Calculated properties

According to DFT-HSE06, KSc21Te32 (space group P2/m) has a calculated E_g of 0.67 eV. According to DFT-r2SCAN, V2GeP3 (space group Cm, no. 8) has a calculated E_g of 0.00 eV. According to DFT-r2SCAN, La2Bi9SnO2Se7 (space group Cm, no. 8) has a calculated E_g of 0.00 eV. At the DFT-HSE06 level, Al3F11 (space group P2_1/c, no. 14) shows a calculated E_g of 6.96 eV. According to DFT-HSE06, HgTa2S4 (space group P1, no. 1) has a calculated E_g of 0.00 eV. At the DFT-HSE06 level, Be9Zn3As4Te6 (space group C222) shows a calculated E_g of 1.45 eV. According to r2SCAN+U, double perovskite Ba2CoWO6 has a calculated E_g of 2.71 eV. When Ba2CoWO6 (Fm-3m) is measured, the optical gap is 2.6 eV (single crystal, surface photovoltage at room temperature). According to DFT-HSE06, Li2LaSiN3 (space group C2/m) has a calculated E_g of 2.38 eV. At the HSE06+D3 level, BaSrZnGaPO3 (space group P4/nmm) shows a calculated E_g of 1.80 eV. At the DFT-HSE06 level, RaBaWO5 (space group Pnma) shows a calculated E_g of 4.22 eV. According to DFT-HSE06, SrGaSbO (space group Pnma, no. 62) has a calculated E_g of 1.69 eV. At the r2SCANh level, RhNbO4 (space group Pbcn) shows a calculated E_g of 1.85 eV. At the DFT-HSE06 level, YMgSiO4F (space group C2/c, no. 15) shows a calculated E_g of 7.21 eV. At the DFT-HSE06 level, Gd2HfO5 (space group Pnma, no. 62) shows a calculated E_g of 5.43 eV. According to DFT-r2SCAN, KNbO2 (space group P-62m, no. 189) has a calculated E_g of 1.13 eV. At the DFT-HSE06 level, Li2Ga2TiGeO8 (space group R3, no. 146) shows a calculated E_g of 5.61 eV. At the DFT-HSE06 level, Nd2CoO4 (space group I4/mmm, no. 139) (remark: 4f levels left out) shows a calculated E_g of 3.39 eV. At the DFT-r2SCAN level, Fe3Hg (space group P4_2/mcm, no. 132) shows a calculated E_g of 0.00 eV. At the DFT-r2SCAN level, Zr16Co4As17 (space group P-3m1, no. 164) shows a calculated E_g of 0.00 eV. At the DD-RSH-CAM with spin-orbit coupling level, In5Ga2N7 (space group P21) shows a calculated E_g of 1.25 eV. At the DFT-r2SCAN level, Rh4Zr3Te4 (space group I-42m, no. 121) shows a calculated E_g of 0.87 eV. At the DFT-HSE06 level, CaCd(AsO4)(OH) (space group P2_12_12_1, no. 19) shows a calculated E_g of 4.41 eV. At the HSE06+D3 level, Cs8Li4Ga3AlAs8 (space group C2, no. 5) shows a calculated E_g of 1.42 eV. According to DFT-r2SCAN, CaWO4 (space group Pbcn, no. 60) has a calculated E_g of 4.10 eV.